| crystal | space group | system | theory | atomic volume [A^3/atom] | expt. |
|---|---|---|---|---|---|
| B2 AuCd | - | - | r2SCAN | 18.9 | volume = 18.30 Å³/atom (diffraction) |
| Cu4InBi | P-6m2 | at 8 GPa | PBE | 15.9 | - |